cubic BaF2 in Fm-3m by HSEsol (remark: without LO-TO splitting) -> highest-frequency Γ mode without LO–TO splitting 246 cm⁻¹ [experiment: highest zone-centre phonon = 240.9 cm⁻¹ (fluorite, single crystal, 300 K, Raman spectroscopy)]
CsInCl₃ in No. 87 by vdW-DF-cx -> lattice parameter a 16.895 angstrom, c 10.993 angstrom
TlHgCl₃ in No. 62 by revTPSS -> theoretical minimum direct band gap 2.95 eV [experiment: band gap = 2.74 eV (single crystal, 292 K, optical absorption edge)]
lacunar spinel GaV4Se8 in F-43m by DFT-PBE -> formation enthalpy -0.7 eV per atom
trigonal SbI₃ by BLYP (remark: it relaxed far from the starting structure) -> cell volume per atom 93 A^3/atom [experiment: volume = 42.20 Å³/atom (diffraction)]
KAsSe2 in Cc by revTPSS -> lattice parameter a 7.859 angstrom, lattice parameter b 11.013 angstrom, c 12.696 angstrom, interaxial angle β 106.92 degrees
Co3O4 in Fd-3m by r2SCAN+U -> cell volume per atom 9 A^3/atom [experiment: volume = 9.43 Å³/atom (296 K, diffraction)]
BeAlSiO₄(OH) in No. 14 by AM05 -> lattice parameter a 4.646 angstrom, lattice parameter b 14.393 angstrom, c 4.801 angstrom, interaxial angle β 100.28 degrees [experiment: c = 4.633 Å (euclase, monoclinic, single crystal, 300 K, P21/a setting, single-crystal XRD, on the paper's own axes)]
Ta₄AlC₃ in No. 194 by r2SCAN+D4 (remark: without LO-TO splitting) -> highest-frequency Γ mode without LO–TO splitting 683 cm⁻¹ [experiment: highest zone-centre phonon = 685 cm⁻¹ (α, highest Raman-active mode, E1g, Raman spectroscopy)]
PbAlO(BO₃) in No. 62 by PBE+D3 -> elastic constant C33 148 GPa, elastic constant C44 86.7 GPa, elastic constant C66 55.1 GPa
rock-salt PbSe in No. 225 by r2SCAN+D3 (remark: of the electrons alone, at long wavelengths) -> refr. index 4.19, birefringence δ 0.000 [experiment: refractive index = 4.6 (at 3000 nm)]
monoclinic perovskite BiMnO₃ in No. 15 by LAK -> total magnetic moment per atom 0.8 μ_B/atom [experiment: saturation moment per atom = 0.72 μB (monoclinic distorted perovskite, ceramic, 5 K, magnetometry)]
C15 LaRu₂ by HSE06+D3 -> lattice parameter a 7.523 angstrom [experiment: a = 7.702 Å (cubic Laves phase, MgCu2 type)]
CsPbI₂Br in No. 62 by BEEF-vdW -> lattice parameter a 9.201 angstrom, lattice parameter b 11.982 angstrom, c 8.860 angstrom
NaCl-type RbBr, on the r2SCAN+rVV10 structure by DD-r2SCANH with spin-orbit coupling -> theoretical E_g 7.4 eV [experiment: band gap = 7.2 eV (NaCl structure)]
VCo3 in P63/mmc by DFT-PBE -> lattice parameter a 4.975 angstrom [experiment: a = 5.032, c = 12.27 Å (diffraction)]
Sc₃CrO₆ in No. 148 by DFT-r2SCAN (remark: with HSE06's ε∞) -> maximum Gamma-point phonon wavenumber with the LO-TO correction 756 cm⁻¹
bixbyite In2O3 in Ia-3 by revTPSS -> B_0 156 GPa [experiment: bulk modulus = 178.9 GPa (cubic)]
ThOS in No. 129, on the r2SCAN structure by B3LYP -> theoretical minimum direct band gap 2.61 eV [experiment: optical gap = 2.22 eV (at an unstated temperature, by optical absorption, on a single crystal)]
CsSbS2 in P21/c by vdW-DF2 -> theoretical minimum direct band gap 1.72 eV
ZnCr2Se4 in Fd-3m by DFT-r2SCAN -> total magnetic moment per atom 0.9 μ_B/atom [experiment: saturation moment per atom = 0.82 μB (spinel, in a saturating field, 5 K, magnetometry)]
hcp Dy in No. 194 by revTPSS -> polycrystalline shear modulus G 26.6 GPa, E (polycrystalline average) 65.7 GPa, polycrystalline Poisson's ratio ν 0.236, elastic constant C11 72.7 GPa, elastic constant C12 19.8 GPa, elastic constant C13 25.6 GPa [experiment: shear modulus = 25.4 GPa (hcp), Young's modulus = 63.08 GPa, Poisson's ratio = 0.247 (polycrystal, 295 K), C11 = 74 GPa (hexagonal, single crystal, 298 K), C12 = 25.5 GPa (single crystal), C13 = 21.8 GPa (hexagonal, single crystal, 298 K)]
M'-YTaO₄ by DFT-PBEsol -> lattice parameter a 5.101 angstrom, lattice parameter b 5.426 angstrom, c 5.286 angstrom, interaxial angle β 96.71 degrees [experiment: a = 5.109, c = 5.296 Å (powder, synchrotron X-ray diffraction, on the paper's own axes)]
Tl₃CuNb₂Se₁₂ in No. 14 by DFT (LDA) -> cell volume per atom 24 A^3/atom [experiment: volume = 26.09 Å³/atom (175 K, diffraction)]
CaBi₂ in No. 63 by PBE+D3 -> compressional wave velocity v_p 2.94 km/s, shear-wave speed 1.61 km/s, Debye temperature θ_D 171 K [experiment: Debye temperature = 157 K (orthorhombic ZrSi2 type, single crystal, calorimetric, low-temperature specific heat in 500 Oe)]
delafossite CuFeO₂ in No. 166 by LAK -> formation enthalpy -1.4 eV per atom [experiment: formation enthalpy = -512.9 kJ/mol, or -1.329 eV/atom (298 K, Kubaschewski's thermochemical tables)]
Li₂SO₄·H₂O in No. 4 by PBE0 -> theoretical E_g 8.3 eV
GdFeO₃ perovskite by HSEsol -> maximum Gamma-point phonon wavenumber with the LO-TO correction 682 cm⁻¹
rock-salt KCl by optB86b-vdW -> compressional wave velocity v_p 4.07 km/s, shear-wave speed 2.27 km/s, Debye temperature θ_D 230 K [experiment: longitudinal speed of sound = 3.92 km/s (298 K), transverse speed of sound = 2.17 km/s (from the shear modulus and density), Debye temperature = 230 K (sylvite)]
CeNi₂Al₃ in No. 191 by rVV10 -> cell volume per atom 16 A^3/atom
tetragonal BiOBr in P4/nmm by DFT-r2SCAN -> lattice parameter a 3.925 angstrom, c 8.542 angstrom [experiment: a = 3.928, c = 8.116 Å (tetragonal)]
YCl3 in C2/m by r2SCAN+rVV10 -> cell volume per atom 30 A^3/atom [experiment: volume = 31.05 Å³/atom (diffraction)]